Simulation summary

vacancy-ordered double perovskite cesium hexabromostannate (Fm-3m, cubic), (111) surface plane, 12.5 Å thick film by PBE0@PBE -> electron affinity χ 4.05 eV
La3FeC3 (Cmcm), (110) surface, 13.4 Å film by HSE06 hybrid DFT -> calculated bandgap 0.00 eV
WTiO4 (I41md), (110) surface, 7.1 Å film by HSE12 (remark: doubtful) -> calculated bandgap 0.42 eV
Ga2RhRu (P4/mmm, tetragonal) by DFT (PBEsol) -> density of electronic states g(E) within roughly 0.4 eV on either side of the Fermi level 0.462 states/eV per atom
NbSi2C3 (Imm2, orthorhombic), (100) surface plane, 9.4 Å thick film by r2SCAN meta-GGA -> vacuum work function 4.13 eV
B11 TiAu (P4/nmm), Bi substituting for Au, 25% Bi by LAK -> density of electronic states g(E) within roughly 0.4 eV on either side of the Fermi level 0.930 states/eV per atom
2H-tungsten disulfide, Cd on the W site (CdW), 1 out of 8 by DFT-LDA -> calculated occupied-unoccupied gap 0.000 eV
Mg3Sc4Ru (P4/mmm), (110) surface, 4.5 Å film by BEEF-vdW -> density of electronic states g(E) within roughly 0.2 eV on either side of the Fermi level 0.985 states/eV per atom
Ga3In4Sb7 (Cm, monoclinic), neutral vacancy on the Ga sublattice (VGa) (site 1 of 3), 42-atom host supercell by r2SCAN meta-GGA -> average outward movement of the atoms coordinating the defect site -0.170 Å, largest displacement of a host atom 0.365 Å
Fe4Mo (I4/m, tetragonal), (101) surface plane, 7.9 Å thick film by r2SCAN+rVV10 (remark: doubtful) -> net magnetic moment μ 1.92 μ_B/atom
HfZn2GeO6 (R3, rhombohedral) by SevenNet-0 (machine-learned potential) -> cell volume per atom 11.1 Å³/atom
PbSi5Ge6 (P3m1, trigonal), neutral Pb-on-Si antisite (PbSi) (site 4 of 5), 36-atom simulation cell, with respect to the elemental phases by r2SCAN meta-GGA (remark: doubtful: the cell's symmetry or starting geometry may have kept it from a lower structure) -> formation energy 0.73 eV
CmO2 (Fm-3m), Cl substituting for O, 1 in 16 by HSE06 hybrid DFT -> net μ_spin per cell 49 μ_B, largest local magnetic moment (spin contribution) 6.270 μ_B
SrAuSbSe3 (P21/m), (010) surface, 8.0 Å film by rMS-RPBEl -> electron affinity χ 3.78 eV
InZnGeN3 (P21, monoclinic), neutral Zn-on-Ge antisite (ZnGe), 36-atom host supercell by r2SCAN meta-GGA (remark: doubtful: the moment doesn't fit the electron count, so bands are partly filled on this k-mesh) -> calculated largest energy gap near the Fermi level 0.829 eV, calculated occupied-unoccupied gap 0.000 eV
Zr3Pd2Al (P4/mmm) by DFT (PBEsol) (remark: without LO-TO splitting) -> highest phonon wavenumber at q = 0 (without LO–TO splitting) 297 1/cm
Pd9MoMg2 (P4/mmm, tetragonal), neutral vacancy on the Pd sublattice (VPd) (site 3 of 4), 48-atom simulation cell, with respect to the elemental phases by r2SCAN meta-GGA -> formation energy 1.51 eV
SnZnCa (F-43m, cubic), (110) surface plane, 11.7 Å thick film by optB88-vdW (remark: doubtful: it includes the strain energy of another functional's geometry) -> surface energy per unit area 0.88 J/m²
Zn2Ni3W (P4/mmm, tetragonal), (110) surface plane, 5.6 Å thick film by HSE12s -> vacuum work function 4.36 eV
Al2La3Mg (P4/mmm, tetragonal) by HSE06 hybrid DFT (remark: doubtful: it includes the strain energy of another functional's geometry) -> enthalpy of formation -0.35 eV atom⁻¹
Ba2AuAg3Sn4 (C222), K substituting for Ba, 1 in 6 by r2SCAN+D3(BJ)-ATM (remark: doubtful: it includes the strain energy of another functional's geometry) -> energy of substitution 1.75 eV
Ga9Zr2Y (P4/mmm, tetragonal), neutral vacancy on the Ga sublattice (VGa) (site 3 of 4), 24-atom simulation cell, with respect to the elemental phases by r2SCAN meta-GGA -> formation energy 0.64 eV
MoPd2Au2 (P-3m1), (10-10) surface, 7.2 Å film by r2SCAN meta-GGA -> vacuum work function 4.90 eV
AlIn4N5 (Cm, monoclinic), (010) surface plane, 5.1 Å thick film by HSE06 hybrid DFT -> electron affinity χ 4.19 eV
Sn2CuPd (P-3m1, trigonal), (11-20) surface plane, 6.1 Å thick film by r2SCAN meta-GGA -> surface energy per unit area 0.99 J/m²
NaHF2 (Pnnm) by HSE06 hybrid DFT -> cell volume per atom 11.3 Å³/atom [experimental value: NaHF2 (R-3m): volume = 11.98 Å³/atom (diffraction)]
Pd3W (I4/mmm, tetragonal), (100) surface plane, 3.8 Å thick film by DFT (PBEsol) -> surface energy per unit area 2.25 J/m²
Cu2Au3 (Immm, orthorhombic), (001) surface plane, 15.0 Å thick film by SevenNet-0 (machine-learned potential) -> surface energy per unit area 0.84 J/m² [experimental value: Cu0.4Au0.6 (alloy): mean surface energy = 0.91 J/m² (1123 K)]
Ga2Au2Ba (I4/mmm, tetragonal), Pd on the Au site (PdAu), 1 out of 10 by DFT (PBEsol) -> energy of substitution -0.10 eV
Co5Hf (F-43m, cubic), Rh on the Co site (RhCo) (16-fold site), 1 out of 20 by HSE06 hybrid DFT (remark: doubtful: the cells may be in different spin or electronic states, so their differences needn't come from the stated change) -> density of electronic states g(E) within roughly 0.4 eV on either side of the Fermi level 0.453 states/eV per atom, spin polarisation in the vicinity of the Fermi level -26.46 %, net μ_spin per cell 33.57 μ_B, largest local magnetic moment (spin contribution) 2.044 μ_B
CuNiZr2 (P21/m, monoclinic), (001) surface plane, 5.9 Å thick film by r2SCAN meta-GGA -> ⟨d_NN⟩ 2.601 Å, separation of the film's two opposite outermost atomic planes 4.836 Å, shortest interatomic contact 2.576 Å
Al2Bi2SrO7 (R32, rhombohedral), Si on the Al site (SiAl), 1 out of 8 by M05-2X -> calculated largest energy gap near the Fermi level 4.605 eV, largest local magnetic moment (spin contribution) 0.123 μ_B